Simulation summary

## beta-Fe$_2$O$_5$P, -1% uniaxial strain along [110]
r2SCAN results
lattice constant c: 12.53 Å
mass density: 4.164 g/cc
nearest-neighbor distance averaged over all atoms: 1.722 Å
shortest Fe nearest-neighbour distance: 2.042 Å
distance from Fe to its farthest first-shell neighbor: 2.068 Å
avg. transverse strain ε$_T$: 0.356 %
measured: unstrained Fe2O5P (I41/amd): a = 5.336, c = 12.457 Å (293 K, diffraction); unstrained Fe2O5P (Pnma): density 4.18 g/cm³ (single crystal, direct density measurement)